With PBEsol, we obtain for tetragonal Bi3O4Br [#123] a minimum optical phonon frequency ω_min at the Γ point (imaginary modes negative) of 55.24 cm⁻¹, an average high-frequency dielectric constant of 6.840 and a directionally averaged long-wavelength refractive index of 2.615.
Calculations on triclinic rubidium mercury lead sulfide (Rb2Hg3Pb2S8) [#2] with PET-MAD-S 1.6 (machine-learned potential) yield an isotropic shear modulus μ (Hill approximation) of 6.83 GPa, an isotropic Young's modulus in the Voigt–Reuss–Hill (VRH) scheme of 17.97 GPa, a Poisson's ratio νH in the Hill approximation of 0.314, a polycrystalline longitudinal sound velocity of 2.175 km/s, an isotropic aggregate VS of 1.132 km/s and an elastic Debye temperature θD of 121.4 K.
Calculations on orthorhombic indium bismuth oxide (InBiO4) [#63] with r2SCAN yield a volume of 15.2 Å³/atom.
With LDA, we obtain for trigonal WV3S2Se6 [#156] (at the lattice parameters of WMo3S2Se6) a net spin moment of 0.12 Bohr magnetons per atom.
Calculations on Cu2SnTe3 [Imm2] (at 2 GPa) with HSE06 yield a volume of 27.9 Å³/atom.
With PET-OMAD-S+D3(BJ) (machine-learned potential), we obtain for 3R-silver indium oxide ((11-20) in-plane biaxial strain of -3%) an E(ε) − E(0) of 21.92 meV atom⁻¹ and an average in-plane stress (tensile positive) of -8.279 GPa.
Calculations on 4H-germanium carbide with r2SCAN+D3(BJ)-ATM (remark: without LO-TO splitting) yield a highest phonon wavenumber at q = 0 (without LO–TO splitting) of 791 cm⁻¹.
When Cu2GeS3 (Cc) is measured, the density is 4.36 g/cm³ and a = 5.3 Å (on the paper's own axes). With r2SCAN, we obtain for monoclinic Cu2GeS3 [Cc] a density ρ of 4.484 g cm⁻³, an average nearest-neighbour interatomic distance of 2.246 Å, a unit-cell edge length a of 6.421 Å, a lattice parameter b of 11.21 Å, a unit-cell parameter c of 6.441 Å and a lattice parameter β (conventional cell) of 109.0 degrees.
When unstrained YbPt (Pnma) is measured, the volume is 20.63 Å³/atom (diffraction). With PBEsol, we obtain for YbPt [Pm-3m] (-1.2% biaxial strain in the (111) plane) a volume of 18.4 Å³/atom.
Calculations on hexagonal titanium cadmium phosphide (Ti6Cd2P) [#189] with PET-OMat-S (machine-learned potential) yield an E_form of -0.30 eV atom⁻¹.
With LDA, we obtain for AgPtAu6 [I4/mmm] a density of states N(E) averaged over approximately EF ± 0.2 eV of 0.319 states/eV per atom.
Calculations on tetragonal ordered CuCl0.5I0.25Br0.25 [#82] with r2SCAN+rVV10 yield an effective mass of electrons of 0.22 m0.
Calculations on HfPtS2Se2 [Cm] with rVV10 yield a minimum optical phonon frequency ω_min at the Γ point (imaginary modes negative) of 58.46 cm⁻¹.
Experiment gives AuCu (P4/mmm) a volume of 14.39 Å³/atom (diffraction). Calculations on cubic Au-Cu compound AuCu [#221] with r2SCAN yield a volume of 14.5 Å³/atom.
Calculations on InGa4AlP6 [Pmm2] with GFN1-xTB (tight binding) yield a minimum optical phonon frequency ω_min at the Γ point (imaginary modes negative) of 49.94 cm⁻¹.
Calculations on double perovskite tricalcium tungstate with PBEsol yield an effective mass of electrons of 1.09 m0.